Computed values

Q: What does r²SCAN0 give for 2H-MoTe₂ (-1.5% [11̄00] uniaxial strain, lateral dimensions fixed)?
A: The computed minimum vertical band gap is 2.253 eV.
In experiments on unstrained MoTe2 (P63/mmc), the smallest direct gap is 1.03 eV (room-temperature photoluminescence).

Task: estimate the HSE06 result for K₂GeBr₄ (space group C2/m) (+0.5% biaxial strain parallel to (001)).
Answer: computed minimum vertical band gap 3.367 eV